Calculated properties

At the r²SCAN level, Cu5Zn4Te3O18 (space group C2/c) shows a heat of formation of -1.11 eV per atom. Experiment gives HfRu (Pm-3m) a formation enthalpy of -183.6 kJ/mol (calorimetry). At the r2SCAN+rVV10 level, B2 HfRu (space group Pm-3m) shows a heat of formation of -0.87 eV per atom. According to r²SCAN, K3GaS3 (space group P21/c) has a heat of formation of -1.33 eV per atom. At the r²SCAN level, Gd3InN (space group Pm-3m) shows a heat of formation of -1.08 eV per atom.